Simulation summary

[DFT-PBE] AlGaInP3 in #156: cell parameter a = 3.997 Å, lattice parameter c = 19.63 Å
[PBE+D3(BJ)] ordered AgCl0.25I0.75 in #156: cell parameter a = 4.401 Å, lattice parameter c = 13.99 Å
[DFT-PBEsol] alpha-quartz silica in #154: cell parameter a = 4.950 Å, lattice parameter c = 5.442 Å, mass per unit volume = 2.592 g/cc, nearest-neighbor distance averaged over all atoms = 1.619 Å, shortest nearest-neighbor distance = 1.619 Å; vs experiment: a = 4.913 Å (low quartz (α-quartz)), density 2.65 g/cm³ (β-quartz (low-temperature, trigonal), 298 K)
[DFT-PBEsol] ZrCr3Al2C2 in P3m1, V substituting for Cr (site 1 of 3), 1 in 12: cell parameter a = 2.936 Å, lattice parameter c = 13.15 Å, mean distance between the dopant and its 3 nearest neighbours = 1.982 Å, per-atom volume change ΔV/V0 = 0.701 %
[DFT-PBEsol] PbGe3 in #186: cell parameter a = 4.213 Å, lattice parameter c = 14.02 Å
[DFT-PBEsol] SnCs2BrCl5 in #107: cell parameter a = 7.421 Å, lattice parameter c = 10.32 Å, mass per unit volume = 3.749 g/cc, nearest-neighbor distance averaged over all atoms = 2.743 Å, shortest nearest-neighbor distance = 2.445 Å
[DFT-r2SCAN] TaLaBa2O6 in #148: cell parameter a = 6.156 Å, lattice parameter c = 14.81 Å
[DFT-PBEsol] Zn5MgO6 in #8, In_Zn center (site 1 of 5), sublattice concentration 1/15: cell parameter a = 11.92 Å, cell length b = 3.272 Å, lattice parameter c = 7.713 Å, mean distance between the dopant and its 4 nearest neighbours = 2.091 Å, per-atom volume change ΔV/V0 = 2.365 %
[DFT-PBE] SnPb2CGe2 in P3m1, P substituting for Ge (next to 4 Pb), 25% P: cell parameter a = 4.245 Å, lattice parameter c = 10.55 Å, mean distance between the dopant and its 4 nearest neighbours = 2.725 Å, per-atom volume change ΔV/V0 = -0.344 %
[DFT-PBE] ordered Sn0.5Si0.5O2 in #141: cell parameter a = 6.569 Å, lattice parameter c = 6.124 Å, mass per unit volume = 5.299 g/cc, nearest-neighbor distance averaged over all atoms = 1.724 Å, shortest nearest-neighbor distance = 1.647 Å
[DFT-PBEsol] NiSbS in P213, Cl substituting for S, 1 in 8: cell parameter a = 5.881 Å, mean distance between the dopant and its 4 nearest neighbours = 2.506 Å, per-atom volume change ΔV/V0 = 1.240 %
[DFT-PBE] half-Heusler SnAuSc in #216, Hf_Sc center, sublattice concentration 1/8: cell parameter a = 6.510 Å, mean distance between the dopant and its 4 nearest neighbours = 2.797 Å, per-atom volume change ΔV/V0 = -0.082 %
[DFT-PBEsol] GaInAl2O6 in #146, Si_Ga center, sublattice concentration 1/4: cell parameter a = 5.023 Å, lattice parameter c = 13.45 Å, mean distance between the dopant and its 6 nearest neighbours = 1.824 Å, per-atom volume change ΔV/V0 = -0.272 %
[DFT-PBEsol] WMoGe2Si2 in C2/m: cell parameter a = 8.639 Å, cell length b = 3.250 Å, lattice parameter c = 6.507 Å, mass per unit volume = 9.445 g/cc, nearest-neighbor distance averaged over all atoms = 2.629 Å, conventional unit-cell parameter β = 112.1 deg
[DFT-r2SCAN] half-Heusler NiScSb: cell parameter a = 6.077 Å; vs experiment: a = 6.076 Å (half-Heusler, MgAgAs type, 300 K, powder X-ray diffraction)
[DFT-PBE] B2 nickel monoaluminide: cell parameter a = 2.893 Å; vs experiment: a = 2.887 Å (298 K)
[DFT-PBEsol] ordered Sc0.5In0.5N in #12, C_N center (next to 2 In and 4 Sc), sublattice concentration 1/16: cell parameter a = 10.72 Å, cell length b = 3.250 Å, lattice parameter c = 5.561 Å, mean distance between the dopant and its 6 nearest neighbours = 2.291 Å, per-atom volume change ΔV/V0 = 0.659 %
[r2SCAN+D3(BJ)] ordered Sn0.5Ge0.5Se2 in #10, Sb_Se center (next to 2 Ge and 1 Sn), sublattice concentration 1/16: cell parameter a = 6.336 Å, cell length b = 3.854 Å, lattice parameter c = 6.415 Å, mean distance between the dopant and its 3 nearest neighbours = 2.718 Å, per-atom volume change ΔV/V0 = 3.644 %
[PBE+D3(BJ)] VSeTe in P-6m2: cell parameter a = 3.402 Å, lattice parameter c = 12.77 Å
[DFT-PBEsol] L21 Rh2MnGe: cell parameter a = 5.995 Å, mass per unit volume = 10.28 g/cc, nearest-neighbor distance averaged over all atoms = 2.596 Å, shortest nearest-neighbor distance = 2.596 Å; vs experiment: a = 5.993 Å (L21, 298 K)
[DFT-PBEsol] Sn2NiPdZr2 in #160: cell parameter a = 4.377 Å, lattice parameter c = 21.45 Å
[DFT-PBEsol] PtTe in #166: cell parameter a = 3.957 Å, lattice parameter c = 19.91 Å, mass per unit volume = 11.91 g/cc, nearest-neighbor distance averaged over all atoms = 2.596 Å, shortest nearest-neighbor distance = 2.596 Å; vs experiment: a = 3.961, c = 19.815 Å (ZrCl-type rhombohedral, 200 K, hexagonal setting, single crystal x-ray diffraction)
[PBE+D3(BJ)] AlBNAs in #187: cell parameter a = 3.253 Å, lattice parameter c = 6.517 Å, mass per unit volume = 3.523 g/cc, nearest-neighbor distance averaged over all atoms = 1.878 Å, average nearest-neighbor distance around Al (CN = 3) = 1.878 Å
[DFT-r2SCAN] Zr2TiHfO8 in #121: cell parameter a = 5.034 Å, lattice parameter c = 10.43 Å